DFT results

compound	space group	system	functional	computed minimum vertical band gap [eV]	experiment
rhombohedral ZnMgO2	R-3m, #166	-	AM05	2.954	ZnMgO2 (alloy, P63mc): band gap 4.5 eV (film)
hexagonal MgS(10-10) surface	P6_3mc, #186	film 10.4 angstroms in thickness	PBEsol	2.536	-
rhombohedral Sb2SeTe2	R3m, #160	nanosheet, number of layers: 1	HSE06@PBE	1.279	bulk Sb2SeTe2 (R-3m): band gap 0.34 eV (296 K, optical transmission)
trigonal Cd2SSe(11-20) surface	P3m1, #156	film 4.2 angstroms in thickness	HSE06@PBE	3.113	-